At the MACE-MPA-0+D3(BJ) (machine-learned potential) level, CdMg₃O₄ in Amm2, #38 shows a V/N of 13.5 Å³/atom. According to DFT-LDA, a neutral N vacancy defect (site 8 of 8) in Al₇GaN₈ in Cm, #8 (calculated in a cell of 32 atoms) (remark: doubtful) has a total magnetic moment per cell of 0.179 μB and a highest spin moment of any atom of 0.011 μB. At the PET-MAD-S 1.6 (machine-learned potential) level, Au substituting for Cd in CdHgSe₂ in P3m1, #156 (1/9 substitution) shows a ΔE_sub of 2.19 eV. According to DFT (PBE), an AlGaInP₃(010) slab in Cm, #8 (4.0 Å thick) has an E_surf of 0.57 J/m^2. At the LAK level, a neutral Si vacancy defect (next to 4 Si and 8 Ti) in GeSi₃Ti₄ in Fmmm, #69 (calculated in a cell of 32 atoms) shows an electronic density of states near the Fermi level (within about 0.4 eV) of 0.626 states/eV per atom. According to HSE06@PBE, the (001) surface of Ta3N5 in Cmcm (10.2 Å film) has an electron affinity χ of 2.99 eV. According to DFT (r2SCAN), the (11-20) surface of Hg4ZnTe5 in R3m (9.1 Å film) has an E_surf of 0.14 J/m^2. According to DFT (PBE), Ge₂N₂O in Cmc2₁, #36 has a lattice parameter a of 9.460 Å, a b of 5.852 Å, a c-axis length of 5.193 Å, a theoretical density of 4.373 g/cm3, an average nearest-neighbor distance of 1.817 Å and a minimum atomic pair distance r_min of 1.794 Å. Measurements on it find a = 9.312, b = 5.755, c = 5.105 Å (diffraction, on the paper's own axes). According to DFT-LDA, C₂CaK₂O₆ in R-3m, #166 has a calculated maximum gap around the Fermi energy of 4.327 eV and a calculated energy separation between the highest filled and lowest empty states of 4.327 eV. According to PET-OMat-S (machine-learned potential), a Cd₃S₂Se(100) slab in Imm2, #44 (10.4 Å thick) has an E_surf of 0.32 J/m^2. At the DFT (r2SCAN) level, ScAl3N4 in P3m1 shows a calculated E_gap of 3.37 eV. At the PBE+D3(BJ) level, a two-dimensional (2D) nanosheet of 6H-cadmium iodide in P3m1, #156 (3 monolayers) shows a cleaving energy of 0.23 J/m^2. At the HSE06@PBE level, an Al₂GaP₃(11-20) slab in P3m1, #156 (9.6 Å thick) shows a valence band maximum below the vacuum level of 6.06 eV. At the r2SCAN+rVV10 level, MgZnSe2 in R-3m (remark: doubtful: it includes the strain energy of another functional's geometry) shows a formation enthalpy of -0.99 eV per atom. According to DFT (r2SCAN), a GeMoSi(110) slab in C2/m, #12 (12.0 Å thick) (remark: doubtful: it includes the strain energy of another functional's geometry) has an E_surf of 1.96 J/m^2. At the PBEsol+D3 level, Ga substituting for Ge (4-fold site) in Ge₂N₄Si in R3m, #160 (1/8 substitution) (remark: doubtful) shows a total magnetic moment per cell of 0.194 μB and a highest spin moment of any atom of 0.025 μB. According to PET-OMAD-S (machine-learned potential), an AgCu₂Sn(001) slab in Cmcm, #63 (8.8 Å thick) has an E_surf of 0.93 J/m^2. At the DFT (PBEsol) level, a HgRu₂Si(110) slab in P4/mmm, #123 (8.3 Å thick) shows an electronic density of states near the Fermi level (within about 0.2 eV) of 1.049 states/eV per atom. At the DFT-LDA level, Zn2SSe in P3m1 shows a V/N of 20.6 Å³/atom. According to DFT (PBE), a GeSc₂SeTe₃(100) slab in Imm2, #44 (8.7 Å thick) has an average nearest-neighbor distance of 2.708 Å, a film thickness measured between the outermost atomic centers of 6.678 Å and a minimum atomic pair distance r_min of 2.516 Å. At the PET-MAD-S 1.6+D3(BJ) (machine-learned potential) level, InGaSeTe in Cm shows a V/N of 29.9 Å³/atom. At the PET-OMat-S (machine-learned potential) level, an As₆GaIn₅(010) slab in Cm, #8 (19.5 Å thick) shows an E_surf of 0.45 J/m^2. At the DFT (PBE) level, neutral interstitial O in Ni₃PdSi₄ in P2₁/m, #11 (calculated in a cell of 32 atoms) shows an electronic density of states near the Fermi level (within about 0.4 eV) of 0.321 states/eV per atom. At the RPBE level, the (010) surface of InAlPAs in Cc (4.1 Å film) shows an electron affinity χ of 3.36 eV.